First-principles data

WTeMoO<sub>9</sub> (P2/m, monoclinic) / GGA-PBE / volume 15.5 Å³ per atom
indium telluride (InTe), two-dimensional structure, +1% uniaxial strain in its plane, at right angles to a shortest lattice vector / SevenNet-0 (machine-learned potential) / elastic strain energy 0.362 meV per atom / uniaxial membrane stress (negative in compression) 0.272 N/m
lanthanum ruthenium silicide (LaRu<sub>3</sub>Si<sub>2</sub>) (P6/mmm, hexagonal), at 4 GPa / CHGNet 0.3.0 (machine-learned potential) / volume 16.5 Å³ per atom; vs expt.: LaRu3Si2 (P63/m) at ambient pressure: volume = 16.55 Å³/atom (diffraction)
Zn<sub>5</sub>SSe<sub>2</sub>Te<sub>2</sub> (R3m, rhombohedral), -1.2% uniaxial strain along [11-20] / PBE+D3(BJ) (remark: doubtful: the gap is so narrow that the bands may be inverted) / harmonic mean of the directional hole effective masses 0.177 m0
TiW2HfSi4 (Pmm2) / LDA / density of states within about 0.2 eV of the Fermi energy 0.400 states/eV per atom
titanium tantalum germanide (TiTaGe<sub>2</sub>) (Pmm2, orthorhombic) / r²SCAN / density of states within about 0.2 eV of the Fermi energy 0.404 states/eV per atom / ⟨v<sub>F</sub>⟩ 6.289 10⁵ m/s
3R-MoS<sub>2</sub> / GFN1-xTB (tight binding) (remark: doubtful: it relaxed to a cell whose proportions differ from the given one's by over 8%) / calculated band gap 1.05 eV
HfAuAl (F-43m) / GGA-PBEsol / a-axis length 6.212 Å / crystal density 11.15 g/cm³ / average nearest-neighbour interatomic distance 2.690 Å
SnSSe (C2/m, monoclinic) / HSEsol / calculated lowest direct band-gap energy E<sub>dir</sub> 1.657 eV
magnesium lead oxide (MgPbO<sub>2</sub>), two-dimensional structure / GGA-PBEsol (remark: doubtful) / EA 2.13 eV
copper zinc oxide (CuZnO<sub>2</sub>) (P3m1, trigonal) / rSCAN / density of states within about 0.2 eV of the Fermi energy 0.605 states/eV per atom / ⟨v<sub>F</sub>⟩ 2.343 10⁵ m/s
Al3PAs2 (P3m1), on the lattice of Ga3PAs2 / r2SCANh / calculated band gap 2.17 eV